Computed values

Compound  Symmetry  Case  Functional  Remark  Result  expt.
ordered Mg0.25Zn0.75O  #25  nitrogen-on-oxygen substitution (next to 2 Mg and 2 Zn), 6.25% N  DFT (PBEsol)  doubtful  calculated widest gap near the Fermi level 0.741 eV  Mg0.25Zn0.75O (alloy, wurtzite, P63mc): band gap 3.8 eV (film, 300 K, optical absorption)
ordered SnS1.5Se0.5  #26  phosphorus-on-selenium substitution, 1 in 4  PBE+D3(BJ)  -  calculated widest gap near the Fermi level 0.271 eV; calculated gap between filled and empty levels 0.000 eV  -
Fe2Se3O9  #176  -  HSE06 hybrid DFT  not the ground state  calculated widest gap near the Fermi level 2.941 eV; calculated gap between filled and empty levels 2.941 eV; largest spin moment on one atom 4.226 μB  -
CdSr3F8  #221  -  HSE06@PBE  -  calculated widest gap near the Fermi level 6.830 eV; calculated gap between filled and empty levels 6.830 eV  -
BN  -  Al substituting for B in a sheet, 1 in 16  RPBE  -  calculated widest gap near the Fermi level 4.005 eV; calculated gap between filled and empty levels 4.005 eV  -
NaLi3H4  Pm-3m  neutral Li vacancy, 32-atom cell  PW91  -  calculated widest gap near the Fermi level 3.605 eV; calculated gap between filled and empty levels 0.000 eV  -
theta-Al2O3  C2/m  Ge substituting for Al (4-fold site), 25% Ge  r2SCAN meta-GGA  -  calculated widest gap near the Fermi level 2.005 eV; calculated gap between filled and empty levels 0.000 eV  undoped Al2O3 (θ, C2/m): band gap 7.4 eV
Ge2SiN4  Cc  neutral Si-on-Ge antisite (site 2 of 2), 28-atom cell  HSE06 hybrid DFT  -  calculated widest gap near the Fermi level 4.086 eV; calculated gap between filled and empty levels 4.086 eV  -
ordered Si0.5Ge0.5  #44  -  DFT (PBE)  -  calculated widest gap near the Fermi level 0.371 eV; calculated gap between filled and empty levels 0.371 eV  Si0.5Ge0.5 (alloy, amorphous): optical gap 1.45 eV (film, hydrogenated a-Si,Ge:H, about 50 at.% Ge, glow discharge, Tauc plot)
YScAl2N4  P2/m  -  mBJ  -  calculated widest gap near the Fermi level 1.564 eV; calculated gap between filled and empty levels 1.564 eV  -
ordered W0.5Mo0.5O3  #99  -  HSE06 hybrid DFT  -  calculated widest gap near the Fermi level 1.216 eV; calculated gap between filled and empty levels 1.216 eV  -
α-BiB3O6  C2  neutral O vacancy (site 2 of 3), 30-atom cell  DFT (PBEsol)  -  calculated widest gap near the Fermi level 2.911 eV; calculated gap between filled and empty levels 2.911 eV  undoped BiB3O6 (C2): band gap 4.55 eV (single crystal)
NiBr2 (nickel(II) bromide)  -  sulfur-on-bromine substitution in a sheet, 1 in 24  HSE06 hybrid DFT  doubtful: the run may have ended in a false, metastable or unconverged electronic or spin state  calculated widest gap near the Fermi level 1.462 eV; calculated gap between filled and empty levels 1.319 eV; largest spin moment on one atom 1.596 μB  -
zinc-blende magnesium selenide  -  -  PBE0  -  calculated widest gap near the Fermi level 4.311 eV; calculated gap between filled and empty levels 4.311 eV  band gap 4.05 eV (zinc blende, 300 K)
ordered Cd0.8Zn0.2S0.6Se0.4  #8  chlorine-on-sulfur substitution (site 1 of 3), 1 in 9  HSE06 hybrid DFT  -  calculated widest gap near the Fermi level 1.173 eV; calculated gap between filled and empty levels 0.000 eV  -
ordered AlP0.5As0.5  #160  -  HSE06 hybrid DFT  -  calculated widest gap near the Fermi level 2.021 eV; calculated gap between filled and empty levels 2.021 eV  -
ZrO2  Pca21  -  r2SCAN+rVV10  -  calculated widest gap near the Fermi level 4.384 eV; calculated gap between filled and empty levels 4.384 eV  ZrO2 (P21/c): band gap 5.5 eV
Zn2MgO3  #25  yttrium-on-magnesium substitution, 1 in 8  r2SCAN+D3(BJ)  -  calculated widest gap near the Fermi level 1.761 eV; calculated gap between filled and empty levels 0.000 eV  Zn2MgO3 (alloy, P63mc): band gap 3.99 eV (film, optical transmission)
TiSiC2  R3m  -  DFT (PBEsol)  -  calculated widest gap near the Fermi level 1.231 eV; calculated gap between filled and empty levels 1.231 eV  -
ordered Ga0.5Al1.5O3  #8  -  DFT-LDA  -  calculated widest gap near the Fermi level 3.412 eV; calculated gap between filled and empty levels 3.412 eV  Ga0.5Al1.5O3 (alloy, R-3c): band gap 7.88 eV (film, XPS energy-loss onset)
Li2TaNbO6  Amm2  neutral Nb-on-Li antisite, 30-atom cell  r2SCAN meta-GGA  -  calculated widest gap near the Fermi level 2.389 eV; calculated gap between filled and empty levels 0.508 eV  -
Cd2SeSO8  #6  -  PBE0@PBE  -  calculated widest gap near the Fermi level 4.829 eV; calculated gap between filled and empty levels 4.829 eV  -
ordered Mg0.75Zn0.25O  #11  fluorine-on-oxygen substitution (next to 3 Mg and 3 Zn), 1 in 16  DFT (PBE)  -  calculated widest gap near the Fermi level 2.551 eV; calculated gap between filled and empty levels 0.000 eV  -
chalcopyrite silver aluminium telluride  -  mercury-on-silver substitution, 12.5% Hg  HSE06 hybrid DFT  doubtful  calculated widest gap near the Fermi level 0.979 eV; net spin moment of the cell 1 μB  undoped AgAlTe2 (I-42d): band gap 2.27 eV
InGaP2  P3m1  Hg substituting for Ga, 1 in 9  DFT (PBEsol)  -  calculated widest gap near the Fermi level 0.619 eV; calculated gap between filled and empty levels 0.000 eV  undoped InGaP2 (alloy, F-43m): band gap 1.9 eV (295 K)
GeSi5  #44  gallium-on-germanium substitution, 1 in 5  GFN1-xTB (tight binding)  doubtful: the k-points may have missed a band edge, or a crossing of bands  calculated widest gap near the Fermi level 0.283 eV; calculated gap between filled and empty levels 0.000 eV  -
ordered Ge0.5Si0.5O2  #4  -  HSE06@PBE  -  calculated widest gap near the Fermi level 6.084 eV; calculated gap between filled and empty levels 6.084 eV  -
ordered MgSn0.5Si0.5N2  #82  neutral magnesium vacancy (site 1 of 2), 32-atom cell  PBE0  -  calculated widest gap near the Fermi level 1.394 eV; calculated gap between filled and empty levels 1.171 eV; net spin moment of the cell 2 μB; largest spin moment on one atom 0.352 μB  -
HfZrGe2O8  I-4  neutral Zr-on-Ge antisite (site 1 of 2), 24-atom cell  HSE06@PBE  -  calculated widest gap near the Fermi level 6.001 eV; calculated gap between filled and empty levels 6.001 eV  -
GeSi5N8  Pm  Sb substituting for Si (site 5 of 5), 20% Sb  DFT (PBE)  doubtful: the moment doesn't fit the electron count, so bands are partly filled on this k-mesh  calculated widest gap near the Fermi level 0.754 eV; calculated gap between filled and empty levels 0.000 eV  -
Hg2Cd4SSe5  #8  -  HSE06 hybrid DFT  -  calculated widest gap near the Fermi level 1.004 eV; calculated gap between filled and empty levels 1.004 eV  -
GeSi2N4  #6  neutral silicon antisite on the germanium site (site 2 of 2), 28-atom cell  PBEsol+D3  -  calculated widest gap near the Fermi level 3.404 eV; calculated gap between filled and empty levels 3.404 eV  -